formula & space group & system & observed & method & remark & result \\
\hline
Sr2Ni4Mg5Zn & Cmmm & - & - & PET-OMat-S (machine-learned potential) & - & elastic Debye temperature 319.1 K \\
Sr2AgCu3P4 & P-4m2 & neutral Cu vacancy (5-fold site), 30-atom cell, from the pure elements & - & DFT-LDA & doubtful: it includes the strain energy of another functional's geometry & defect formation energy 1.25 eV \\
SrH2PbO2Br2 & Cm & - & - & GGA-PBEsol & - & transverse speed of sound in a polycrystal 1.518 km/s; elastic Debye temperature 190.2 K \\
Au₂InSb(11-20) & R-3m, #166 & thickness t = 10.4 Å & - & GGA-PBEsol & doubtful: the cell's symmetry or starting geometry may have kept it from a lower structure & surface energy 0.69 J/m2 \\
LiNaO₂Zn(100) & C2/m, #12 & thickness t = 15.8 Å & - & SCAN+rVV10 & - & electron affinity 1.98 eV \\
AuInPtY & F-43m, #216 & Li atom occupying an Au lattice site, substituted fraction x = 1/8 & - & r²SCAN & - & density of states within about 0.4 eV of the Fermi level 0.441 states/eV per atom \\
F₆InLi₂Na & R3, #146 & Mg atom occupying a Li lattice site (site 1 of 2), substituted fraction x = 1/8 & - & r²SCAN & - & theoretical widest gap near the Fermi level 5.438 eV; theoretical gap between filled and empty levels 0.000 eV \\
Pd₃Te(110) & I-4, #82 & thickness t = 14.4 Å & - & WC & - & work function 4.53 eV \\
rock-salt PoSr(001) & - & thickness t = 10.1 Å & - & mTASK & - & electron affinity 0.87 eV \\
Mo₅Nb₂Ti & I4/mmm, #139 & - & - & MACE-MPA-0 (machine-learned potential) & - & volume 16.4 Å³/atom \\
AgBa₂In₃Sn₄ & P-4m2, #115 & neutral Ag antisite on the In site (5-fold site), cell size N_atoms = 30 & - & r²SCAN & - & mean outward shift of the defect site's first shell of neighbours -0.121 Å; largest shift of a host atom 0.154 Å \\
Pb₂Se₂SnTe & P-3m1, #164 & Bi atom occupying a Te lattice site, substituted fraction x = 1/4 & - & r²SCAN & - & theoretical gap between filled and empty levels 0.000 eV \\
hexagonal PdTe & - & Bi atom occupying a Te lattice site, substituted fraction x = 1/16 & - & HSE & - & density of states within about 0.4 eV of the Fermi level 0.387 states/eV per atom \\
ZnTe & P6422 & Ti substituting for Zn, 1 in 12 & undoped ZnTe (phase not stated): band gap 2.25 eV (direct, mainly room-temperature values) & PBEsol+U & doubtful: the run may have ended in a false, metastable or unconverged electronic or spin state & theoretical widest gap near the Fermi level 0.628 eV; theoretical gap between filled and empty levels 0.000 eV \\
LiNa₃O₄ & Cm, #8 & - & - & PBEsol+D3 & doubtful: the cell and its end members may not have kept one structure & energy of mixing from LiO and NaO in the C2/m structure 44.01 meV/atom \\
BaMg6Ga4 & P-6m2 & neutral Mg vacancy (11-fold site), 33-atom cell & - & r²SCAN+SOC & - & density of states within about 0.4 eV of the Fermi level 0.318 states/eV per atom \\
BNbV & I4/mmm, #139 & - & - & MGGAC & - & density of states within about 0.2 eV of the Fermi level 0.438 states/eV per atom \\
Al₂FeMn & - & (110)-oriented film, ~8 Å thick, outermost Fe replaced by Ru & - & r²SCAN & doubtful & density of states within about 0.2 eV of the Fermi level 0.449 states/eV per atom; spin polarisation near the Fermi level 0.19 %; largest spin moment on one atom 3.512 μB \\
BaMo3Se3 & P63/m & - & - & GGA-PBEsol & - & energy of formation -0.86 eV/atom \\
Ge₃MgRh₄Sr₂ & P-4m2, #115 & neutral Ge antisite on the Rh site (site 2 of 3), relative to the pure elements, supercell of 30 atoms & - & r²SCAN+SOC & doubtful: it includes the strain energy of another functional's geometry & defect formation energy 2.01 eV \\
ClPrTe & P4/nmm, #129 & - & - & r²SCAN & - & largest spin moment on one atom 1.920 μB \\
lithium niobite (LiNbO₂) & - & Mn atom occupying a Li lattice site, 12.5% Mn doping & - & HSE & - & theoretical widest gap near the Fermi level 2.082 eV; theoretical gap between filled and empty levels 0.000 eV; net spin moment of the cell 4 μB; largest spin moment on one atom 4.332 μB \\
ZrNiGe & Pnma & - & a = 6.553, b = 3.883, c = 7.36 Å (quoted from experiment, on the paper's own axes) & r²SCAN & - & density 7.927 g/cm³; mean distance to the nearest neighbour 2.520 Å; lattice constant a 6.559 Å; lattice constant b 3.880 Å; lattice constant c 7.327 Å; mean distance from Zr to its 16 nearest neighbours 3.052 Å \\
AlAsInP(100) & Pmm2, #25 & thickness t = 10.2 Å & - & TASK & - & electron affinity 3.74 eV \\
CdGa₅In₂S₂Se₆ & R3m, #160 & two solute atoms near each other & - & r²SCAN+D4 & doubtful: it includes the strain energy of another functional's geometry & interaction energy of the pair (negative for attraction) -0.749 eV \\
AlAs₂Ga₃P₂ & Fmm2, #42 & neutral Ga vacancy (site 1 of 2), relative to the pure elements, supercell of 32 atoms & - & r²SCAN & - & defect formation energy 4.33 eV \\
Au₂PdSn₂ & C2/c, #15 & - & - & PET-OMat-S (machine-learned potential) & - & volume 20.5 Å³/atom \\
Al₅Rh & I4/mcm, #140 & Ag atom occupying a Rh lattice site, 12.5% Ag doping & - & r²SCAN & - & density of states within about 0.4 eV of the Fermi level 0.288 states/eV per atom \\
La₂Pd₂Te & P4/mbm, #127 & - & - & mBEEF & - & density of states within about 0.2 eV of the Fermi level 0.322 states/eV per atom \\
La₂Zn₂Zr₃ & - & (11-20)-oriented film, film thickness ~8 Å, plane indexed on the ordered lattice, Lu replacing the outermost La atoms & - & GGA-PBEsol & - & theoretical band gap 0.00 eV \\
AgBi₆Pt & R-3, #148 & - & - & GGA-PBEsol & - & theoretical band gap 0.00 eV \\
Mn2Zn5Ga & Pbam & - & - & PBEsol+DMFT & - & largest lasting moment of a d shell in the paramagnet 2.239 μB; largest instantaneous moment of a d shell 2.723 μB \\